Simulation summary

Measurements on HgO (Imm2) find a volume of 16.13 Å³/atom (diffraction). With r²SCAN+D3(BJ), we obtain for NaCl-type mercury(II) oxide an average volume per atom of 14.3 Å^3/atom. With PET-OMat-S (machine-learned potential), we obtain for Mn₂FeNi₃ intermetallic [Pmmm, no. 47] an average volume per atom of 11.9 Å^3/atom. Calculations on Ti8Mo4CN3 [P-3m1] (at 8 GPa) with MACE-MPA-0 (machine-learned potential) yield an average volume per atom of 12.7 Å^3/atom. With EAM (force field), we obtain for PdPtNi₆ intermetallic [P4/mmm, no. 123] an average volume per atom of 11.7 Å^3/atom.